Computed values

B1 sodium fluoride by SevenNet-0 (machine-learned potential) => volume 13 Å³ per atom [experimental value: volume 12.44 Å³/atom (303 K, diffraction)]
NiPd (space group R-3m) by LDA => volume 12 Å³ per atom